SnGe3Se3Te (Amm2), (100)-plane biaxial strain: +2% by LDA -> strain energy 5.827 meV per atom, ⟨σ∥⟩ (tension positive) 1.939 GPa
Na2Ge4O9 (Pca2_1) by HISS -> calculated direct gap Eg,dir 5.740 eV, hole effective mass mh* harmonically averaged over directions 2.099 m_0
RhIn3 (P4_2/mnm), (110)-plane biaxial strain: +0.75% by r²SCAN -> mean atomic volume 22 Å^3/atom
La2Cu2Zn (Immm) by r²SCAN -> DOS within ~0.2 eV of EF 0.733 states/eV per atom
Fr2SnH6 (P-3m1) by PBEsol (remark: doubtful) -> static k value 9
BaCoNi3O8 (R-3m), cell parameters taken from CaCoNi3O8 by r²SCAN -> DOS within ~0.4 eV of EF 0.373 states/eV per atom, spin polarization near the Fermi level 92.62 %, largest on-site spin moment 0.388 Bohr magnetons
MgCdSeTe (R3m), (10-10)-plane biaxial strain: +2% by GW (G0W0 from r2SCAN) -> calculated band gap 1.9 eV
Zr3Ir2PdGaAl2 (Amm2) by r²SCAN -> DOS within ~0.2 eV of EF 0.414 states/eV per atom
orthorhombic potassium metaaluminate by r²SCAN -> lowest optical phonon frequency at Γ (imaginary shown as negative) 22.07 cm-1, ε∞ (isotropic average) 2.589, static refractive index n(0) averaged over directions 1.609 [expt.: refractive index 1.603 (at 589 nm)]
CSi5 (C222), +4.5% biaxial strain in the (010) plane, other dimensions held by PBEsol -> strain energy 51.61 meV per atom, ⟨σ∥⟩ (tension positive) 10.31 GPa
MgCdBe2Se4 (P3m1) by HSE06 -> density 4.434 g/cc, mean nearest-neighbour distance 2.355 Å, cell parameter a 3.915 Å, cell length c 13.28 Å, average nearest-neighbor distance at the 4-coordinate Se site 2.438 Å
YScTl2Se4 (P2/m) by PBEsol -> B0 47 GPa
Ca2IrO4 (P4/mmm) by r²SCAN (remark: doubtful: a missing or small moment may come from starting with too little spin, or none) -> DOS within ~0.4 eV of EF 0.721 states/eV per atom
Ta3NbO10 (P1), uniaxially strained by -3% along [100] by DD-RSH-CAM -> calculated direct gap Eg,dir 5.281 eV
BaRhCoSnSi (Imm2) by vdW-DF2 -> DOS within ~0.2 eV of EF 0.408 states/eV per atom
CoIrGe2 (P2_1), uniaxially strained by -0.8% along [001] by r²SCAN -> mean atomic volume 14 Å^3/atom
In3Ag2Co2Sb3 (P3m1), uniaxially strained by -2.4% along [1-100] by PBEsol+DMFT -> largest local d moment surviving at long times in the paramagnet 0.184 Bohr magnetons, largest instantaneous d-shell magnetic moment 1.364 Bohr magnetons, quasiparticle mass renormalisation 1.232
NbPt6Zn (P4/mmm) by rMGGAC -> DOS within ~0.2 eV of EF 0.467 states/eV per atom
SnTiCl6 (Fm-3m) by PBEsol -> mean atomic volume 33 Å^3/atom
Cd3Mg2S4Se (Imm2) by r²SCAN -> calculated band gap 0.9 eV
MnFe3Co (I4mm) by TASK -> DOS within ~0.2 eV of EF 0.676 states/eV per atom, spin polarization near the Fermi level -59.83 %, largest on-site spin moment 3.246 Bohr magnetons
ZnSnO2 (Imma) by r2SCAN+D3(BJ) -> mean atomic volume 17 Å^3/atom
calcium metavanadate (CaV2O6) (C2/m) by r²SCAN -> cell parameter a 10.12 Å, cell length b 3.642 Å, cell length c 7.142 Å, density 3.090 g/cc, mean nearest-neighbour distance 1.781 Å, lattice parameter β (conventional cell) 103.6 degrees [expt.: a = 10.063, b = 3.674, c = 7.04 Å (powder, synchrotron X-ray diffraction, on the paper's own axes)]
TaW2Sn (Ama2) by N12 -> formation energy per atom 0.1 eV/atom